InF3 (space group R-3c, no. 167) was studied in r²SCAN+rVV10, where its average volume per atom equals 14.0 Å^3/atom. In the lab, it shows a volume of 15.19 Å³/atom (diffraction). InO4N (space group Pcca, no. 54) was studied in r²SCAN+rVV10, where its average volume per atom equals 10.8 Å^3/atom.